Calculated properties

PBE predicts that brookite titania (#61) (-0.5% biaxial strain in the (001) plane) has a conduction-band effective mass of 1.43 m_0. In the lab, unstrained TiO2 (anatase, I41/amd) shows an electron mass of 1 m_e (smallest effective mass, slightly oxygen-deficient).
LDA predicts that GaLa2BO6 (#225) has a conduction-band effective mass of 0.42 m_0.
PBE gives Y2ScAlO6 (P4/mmm) a conduction-band effective mass of 0.51 m_0.
PBE predicts that defect chalcopyrite cadmium gallium selenide (#82) (-1% biaxial strain in the (001) plane) has a conduction-band effective mass of 0.14 m_0. In experiments on unstrained CdGa2Se4 (I-4), the electron mass is 0.14 m_e (single crystal, 13 K, analysis of measured exciton spectra).